DFT results

B1 La1 N1 Pt1 [P4/nmm, No. 129]
functional: DFT (r2SCAN)
density: 10.29 g/cm³
mean distance to the nearest neighbour: 1.926 Å
lattice constant a: 3.838 Å
lattice constant c: 7.864 Å
mean distance from the Pt site to its 4 nearest neighbours: 2.306 Å
measured: a = 3.824 Å

Cs1 Na2 Nb1 O4 [I-42m, No. 121], ε_biax = -3% in the (001) plane
functional: BLYP+D3(BJ)
volume: 17 Å³/atom

SrHOBr [P3m1]
functional: HSE06+BSE
refractive index at 589 nm with excitons: 1.911

Sc2RhNi [P4/mmm]
functional: hybrid DFT (HSE06)
elastic Debye temperature: 378.6 K

CaMg2Hg2 [I4/mmm]
functional: PET-MAD-S 1.6 (machine-learned potential)
energy of formation: -0.4 eV/atom

Sn3P4 [P-43m]
functional: DFT (PBEsol)
hole mass (harmonic mean over directions): 0.371 m_e
shear modulus (Hill average): 29.46 GPa
Young's modulus (Hill average): 72.06 GPa
elastic constant C11: 69.86 GPa
elastic constant C12: 30.10 GPa

Ca1 P2 Zn2 [P-3m1, No. 164]
functional: RS-DDH
computed smallest direct gap: 1.692 eV

ZrTi2B2 [I4/mmm]
functional: DFT (r2SCAN)
volume: 13 Å³/atom